Simulation summary

- MoSSe, 2D slab: SCAN computed lowest direct bandgap 1.603 eV
- Ag [Fm-3m]: PBE+D3(BJ) (remark: doubtful) mean density of states in a window of roughly ±0.2 eV centred on EF 0.256 states/eV per atom
- Pb3HfTi2O9 [Pmm2, No. 25]: revTPSS (remark: doubtful: it includes the strain energy of another functional's geometry) enthalpy of formation -2.41 eV per atom
- Li2I3 [R-3c, No. 167], at a pressure of 2 GPa: DFT (PBEsol) mean density of states in a window of roughly ±0.2 eV centred on EF 0.903 states/eV per atom
- ScLuO3 [P3m1, No. 156]: DFT (PBEsol) a-axis length 3.453 Å, c lattice constant 5.591 Å, mass density 7.707 g/cm^3, average nearest-neighbor distance 2.137 Å, minimum distance from Sc to its nearest neighbors 2.044 Å, longest Sc bond length in the first coordination shell 2.100 Å
- B2 AuMg [Pm-3m]: PET-OMat-S (machine-learned potential) speed of sound (longitudinal, polycrystalline) 3.490 km/s, polycrystalline shear wave velocity 1.786 km/s, ΘD (elastic) 227.2 K
- tantala [Pmm2, No. 25], under biaxial strain of -2% in the (001) plane: PET-OMAD-S+D3(BJ) (machine-learned potential) E_strained − E_unstrained 11.25 meV per atom, mean in-plane stress σ∥ (positive = tensile) -7.408 GPa
- Al3P2As [I-4m2]: GFN1-xTB (tight binding) compression modulus 69 GPa
- Ba2Sc4ZrNbO12 [Pm, No. 6]: DFT (PBEsol) enthalpy of formation -3.21 eV per atom
- Ta2W3CN4 [I4/mmm, No. 139]: r2SCAN meta-GGA (remark: doubtful: it includes the strain energy of another functional's geometry) enthalpy of formation -0.41 eV per atom
- MoRu3 [Imm2], -0.75% uniaxial strain along [001]: DFT (PBEsol) mean density of states in a window of roughly ±0.2 eV centred on EF 0.841 states/eV per atom, ⟨vF⟩ 4.946 10⁵ m/s, E_strained − E_unstrained 1.176 meV per atom, σ (uniaxial, tension positive) -3.462 GPa
- TiTaGe2Si2 [F222]: DFT (PBEsol) mean density of states in a window of roughly ±0.2 eV centred on EF 0.282 states/eV per atom
- anti-NiAs-type niobium nitride, initially P63/mmc: DFT (PBEsol) C13 181.8 GPa, C33 660.7 GPa, C44 212.8 GPa, νH 0.246, speed of sound (longitudinal, polycrystalline) 8.546 km/s, polycrystalline shear wave velocity 4.963 km/s [measured: NbN (hexagonal epsilon-NbN, P63/mmc): Poisson's ratio 0.272 (ceramic, 300 K, ultrasonic interferometry), longitudinal speed of sound 8.77 km/s (ceramic, 300 K, ultrasonic interferometry), transverse speed of sound 4.91 km/s (ceramic, 300 K, ultrasonic interferometry)]
- platinum disulfide [Pa-3, No. 205]: MACE-MPA-0 (machine-learned potential) (remark: doubtful: it includes the strain energy of another functional's geometry) energy difference ΔE with respect to the octahedral 1T phase 261.6 meV per atom
- Ti5SiN8 [F-43m, No. 216]: DFT (PBE) CBM effective mass 0.26 m0
- BePbSTe [R3m, No. 160], uniaxial strain ε = -2.4% along [11-20]: rev-vdW-DF2 average lateral strain 1.064 %